First-principles data

BaSnO3 (11-20) surface [No. 148], 5.7 Å film
functional: HSE
calculated min. direct gap: 4.117 eV
measured: bulk BaSnO3 (cubic perovskite, Pm-3m): smallest direct gap = 3.57 eV (single crystal, 300 K, STEM-EELS)